coesite (silica), -0.8% uniaxial strain along [001] by BKS (force field) -> volume 11.5 Å³ per atom [expt.: unstrained SiO2 (C2/c): volume 11.38 Å³/atom (diffraction)]
MoP [P-6m2], -2% biaxial strain in the (11-20) plane by DFT (PBEsol) -> volume 13.8 Å³ per atom [expt.: unstrained MoP (P-6m2): volume 14.35 Å³/atom (diffraction)]
rock-salt zinc sulphide by TM -> volume 16.0 Å³ per atom [expt.: ZnS (16-layer polytype, P63mc): volume 19.78 Å³/atom (diffraction)]
intermetallic PtCd3 [I4/mmm] by OFR2 -> volume 18.1 Å³ per atom
ZrPo [P6_3/mmc] by hybrid DFT (HSE06) -> volume 25.9 Å³ per atom [expt.: volume 24.30 Å³/atom (diffraction)]
intermetallic Cu7Al [I4/mmm] by DFT (r2SCAN) -> volume 11.8 Å³ per atom
In2Al3AsSb4 [R3m] by PET-OMat-S (machine-learned potential) -> volume 31.3 Å³ per atom
1T-niobium disulfide by DFT-LDA -> volume 17.6 Å³ per atom
AgGa2PSe2 [I-4m2], +1% biaxial strain in the (001) plane by MACE-MPA-0 (machine-learned potential) -> volume 24.3 Å³ per atom
intermetallic Ti5Co4Ag [P4/mmm], +1.5% uniaxial strain along [110] by EAM (force field) (remark: doubtful: it relaxed to a cell whose proportions differ from the given one's by over 8%) -> volume 15.0 Å³ per atom
CaMgTi2O6 (calcium magnesium titanium oxide) [Pmn2_1] by DFT (PBEsol) -> volume 10.4 Å³ per atom
NbW2Ge2Si4 [Fmm2] by vdW-DF3-opt1 -> volume 14.4 Å³ per atom
CTe2 [Cmce], at 4 GPa by HSE06+D3(BJ) -> volume 22.0 Å³ per atom
stannite Cu2CdSnTe4, +1.5% uniaxial strain along [100] by SOGGA -> volume 29.2 Å³ per atom
A15 trivanadium silicide, +1.5% uniaxial strain along [111] by DFT (PBEsol) -> volume 12.6 Å³ per atom [expt.: unstrained V3Si (Pm-3n): volume 13.15 Å³/atom (diffraction)]
Cu3AsS4 [Pm] by DFT (PBEsol) -> volume 18.1 Å³ per atom [expt.: Cu3AsS4 (Pmn21): volume 18.46 Å³/atom (diffraction)]